Computed values

SrAlGeO$_3$(BO$_3$) in No. 147 (temperature: 300) was studied in Boltzmann equation in PET-MAD, on a structure that the potential relaxed and DFT didn't, where its directionally averaged lattice contribution to the thermal conductivity at 300 K (MLFF + BTE) equals 6.29 W m-1 K-1, its largest principal value of the lattice thermal conductivity tensor at 300 K (machine learning interatomic potential, phonon BTE) equals 7.98 W m-1 K-1, its min. principal κ$_L$ (300 K, BTE, MLIP) equals 2.91 W m-1 K-1, its κ$_L$ anisotropy (max/min) at 300 K from the phonon BTE with an ML potential equals 2.74, its isotropic average of κ$_l$ at 300 K in the absence of isotopic disorder (MLFF-based Boltzmann transport calculation) equals 6.40 W m-1 K-1 and its mean ratio of phonon linewidth to phonon frequency at 300 K from the Boltzmann equation with MLIP force constants equals 1.47 %.
AlN in I-43d was studied in HSE06, where its calculated E$_g$^dir equals 3.96 eV. In experiments on AlN (F-43m), the smallest direct gap is 5.93 eV (film, spectroscopic ellipsometry).